zinc-blende CdSe in F-43m, #216; PBEsol; mean electron mass: 0.05 m_e; vs experimental value: CdSe (F-43m): electron mass 0.119 m_e (film, doped, 10.5 nm, 4.2 K, cyclotron resonance)
C6H21AlN3P in Cc; rVV10 (remark: doubtful); mean electron mass: 4.87 m_e
LaTaO4 in Pbca, +1.2% biaxial strain in the (001) plane; r2SCAN; mean electron mass: 0.68 m_e
BAlN2 in Pca2_1, #29; r2SCAN; mean electron mass: 0.69 m_e
ordered PbHgS1.5Te0.5 in Amm2, #38; HSE06 (remark: doubtful); mean electron mass: 0.35 m_e
BaSiO3 in P2_12_12_1, #19, -1.2% isotropic strain within the (100) plane; PBEsol; mean electron mass: 0.42 m_e
β-SnS, +2% isotropic strain within the (010) plane; optB88-vdW (remark: doubtful); mean electron mass: 0.15 m_e; vs experimental value: unstrained SnS (Pnma): electron mass 0.45 m_e (density-of-states, approximate)
Ag2HfWO6 in R3; MGGAC; mean electron mass: 1.04 m_e